First-principles data

[PBEsol] TiNi6Ge (P4/mmm), neutral Ni vacancy (next to 4 Ge and 8 Ni), 32-atom cell, from the pure elements: formation energy E_f = 1.26 eV
[HSE06] ordered Cd0.75Zn0.25O (Pmn21), Au_Cd (site 1 of 2), on 1 of 12 sublattice sites: calculated width of the largest electronic gap close to EF = 1.080 eV, calculated highest occupied to lowest unoccupied eigenvalue gap = 1.080 eV, net spin magnetisation per cell = 1 μ_B, maximum site-projected spin moment = 0.335 μ_B [observed: undoped Cd0.75Zn0.25O (alloy, Fm-3m): optical gap = 2.8 eV]
[vdW-DF-C09] Co4Ni15Pt (P4/mmm) (remark: doubtful: it includes the strain energy of another functional's geometry): formation energy = 0.00 eV/atom
[r²SCAN] Ag4AlAu3Cu (Cm): mass per unit volume = 12.47 g/cc, average distance from each atom to its closest neighbor = 2.720 Å, a-axis length = 11.68 Å, cell length b = 4.118 Å, unit-cell edge length c = 8.465 Å, interaxial angle β in the conventional cell = 133.3 deg